Calculations on lithium indium ditelluride (LiInTe2) in P3m1 with B3LYP yield a calculated minimum direct band gap of 1.040 eV. As measured, LiInTe2 (chalcopyrite, I-42d) has a band gap of 1.46 eV.
With PBE, we obtain for a sheet of Sn3ZnO4 (remark: doubtful) an E_vac − E_VBM of 5.08 eV.
With PBE, we obtain for Sc3AlN4 in C2/m (shear strain of +2.25% between the [100] and [010] directions) (remark: without LO-TO splitting) a top zone-centre optical mode of 655 cm-1.
With PBEsol, we obtain for InGaO3 in Cm (-1.5% uniaxial strain parallel to [010]) a longest O bond length in the first coordination shell of 2.175 angstrom and a mean transverse normal strain of 0.411 %.
With LDA, we obtain for spinel Y2CdS4 in Fd-3m (-0.5% biaxial strain in the (001) plane) (remark: doubtful: the differences between the cells may be largely numerical noise or rounding) a CBM effective mass of 0.20 m0.
With r2SCAN+rVV10, we obtain for τ-manganese aluminum an atomic volume of 13.3 Å³ per atom.
With PBE, we obtain for SiGeO4 in I41md (+2% uniaxial strain along [001]) a calculated Eg of 2.87 eV.
With SevenNet-0 (machine-learned potential), we obtain for Ru2PtAgAl2 in P4mm (remark: doubtful: it relaxed to a cell whose proportions differ from the given one's by over 8%) an atomic volume of 14.7 Å³ per atom.
Calculations on TaNbAsP in Imm2 (-2.4% biaxial strain parallel to (010)) with PBEsol yield a lattice parameter a of 3.266 angstrom, a unit-cell edge length b of 3.484 angstrom, a lattice parameter c of 11.16 angstrom, a theoretical density of 9.927 g/cm³, a mean NN distance of 2.515 angstrom and a shortest P–neighbor distance in the first coordination shell of 2.477 angstrom.
Calculations on RuNi3Si4 in Pm with r²SCAN yield a theoretical density of 6.563 g/cm³, a mean NN distance of 2.305 angstrom, a lattice parameter a of 5.390 angstrom, a unit-cell edge length b of 3.055 angstrom, a lattice parameter c of 5.985 angstrom and a cell angle beta (conventional cell) of 90.13 degrees.
With r²SCAN, we obtain for stannite-type Cu2HgGeS4 (+1.5% uniaxial strain parallel to [110]) a ΔE vs. the undeformed cell of 1.186 meV/atom and a tension-positive uniaxial stress of 1.289 GPa.
With PET-MAD-S 1.6 (machine-learned potential), we obtain for C2SiN4 in I-42d an atomic volume of 6.9 Å³ per atom.
Calculations on AuAg2In2 in Aea2 with PBE (remark: doubtful: it includes the strain energy of another functional's geometry) yield a formation energy from the elements of 0.03 eV atom⁻¹.
With HSE06@PBE, we obtain for CdZnSSe in P3m1 (+3% biaxial strain parallel to (11-20)) a calculated Eg of 1.28 eV. When Cd0.5Zn0.5S0.5Se0.5 (wurtzite, P63mc) is measured, the band gap is 2.43 eV (film, 300 K, optical transmission).
With PBEsol, we obtain for double perovskite Ba2MgWO6 in Fm-3m (+1.6% biaxial strain in the (001) plane, other dimensions held) a calculated Eg of 2.80 eV.
With PBEsol, we obtain for PtPbCSn in P3m1 (at 12 GPa) a DOS near EF (about ±0.2 eV) of 0.387 states/eV per atom.
With PBEsol, we obtain for Cr2AlB2 in Cmmm a lattice parameter a of 2.902 angstrom, a unit-cell edge length b of 10.97 angstrom, a lattice parameter c of 2.901 angstrom, a theoretical density of 5.484 g/cm³, a mean NN distance of 2.010 angstrom and a shortest Cr–neighbor distance in the first coordination shell of 2.146 angstrom. In experiments on it, a = 2.939, b = 11.06, c = 2.971 Å (powder X-ray diffraction, on the paper's own axes).
With PBEsol, we obtain for an atomically thin sheet of zirconium disulphide (ZrS2) (at the lattice parameters of ZrSe2) a mean NN distance of 2.570 angstrom, a distance between the outermost atomic planes of 2.793 angstrom and a mean bond length between the S site and its 3 nearest neighbours of 2.570 angstrom.
With PBEsol, we obtain for CsGaOSe in Pmm2 (at 4 GPa) an atomic volume of 22.9 Å³ per atom.
With PBE0@PBE, we obtain for lithium nitride hydride (Li4NH) in I4_1/a (-2% biaxial strain parallel to (100)) a calculated Eg of 3.69 eV.
With GW (G0W0@PBE), we obtain for CdI2-type MgBr2 in P-3m1 (-0.5% biaxial strain in the (0001) plane) a calculated minimum direct band gap of 6.506 eV. In the lab, unstrained MgBr2 (P-3m1) shows a band gap of 8.2 eV.
Calculations on Hf4CN3 in Pm-3m with r²SCAN yield a DOS near EF (about ±0.2 eV) of 0.257 states/eV per atom.
With PBE, we obtain for Pd2CoNiO4 in C2/m a formation energy from the elements of -0.77 eV atom⁻¹.
Calculations on HgZnSe2 in R3m with HSEsol yield a calculated Eg of 0.76 eV.
Calculations on TiGe in P6_3mc (at the lattice parameters of SnGe) with MACE-MPA-0 (machine-learned potential) (remark: without LO-TO splitting) yield a top zone-centre optical mode of 194 cm-1.
With PET-OMAD-S (machine-learned potential), we obtain for InGa2N2Sb in P3m1 an incompressibility of 83 GPa.
Calculations on Cr2AgTe4 in Fd-3m (+1% biaxial strain in the (001) plane) with PET-OMat-S (machine-learned potential) yield a ΔE vs. the undeformed cell of 0.916 meV/atom and an avg. in-plane stress (+ = tension) of 0.557 GPa.
Calculations on Bi4PO4I in C2/m (+1.5% biaxial strain in the (001) plane) with SevenNet-l3i5 (machine-learned potential) yield an atomic volume of 20.9 Å³ per atom.
Calculations on palladium ditelluride (PdTe2) in P-3m1 (-3% biaxial strain parallel to (0001)) with PBEsol yield a lowest optical phonon frequency at Γ (imaginary shown as negative) of 88.56 cm-1.
With SevenNet-0 (machine-learned potential), we obtain for Al2S2Te in I4_1md an atomic volume of 26.5 Å³ per atom.
With PBEsol, we obtain for 2H-carborundum (+1.6% biaxial strain parallel to (10-10)) a lattice parameter c of 5.138 angstrom, a theoretical density of 3.119 g/cm³, a mean NN distance of 1.893 angstrom, a shortest Si–neighbor distance in the first coordination shell of 1.893 angstrom, a longest Si bond length in the first coordination shell of 1.926 angstrom and a perpendicular strain ε⊥ along the (10-10) normal of -0.520 %. Experimentally, unstrained SiC (2H (wurtzite), P63mc) has a = 3.08, c = 5.05 Å. Experimentally, unstrained SiC (α (2H), P63mc) has a density of 3.18 g/cm³ (single crystal, whiskers).
Calculations on rock-salt hafnium(IV) carbide in Fm-3m (-2% uniaxial strain parallel to [001]) with PBEsol yield a lowest optical phonon frequency at Γ (imaginary shown as negative) of 435.4 cm-1.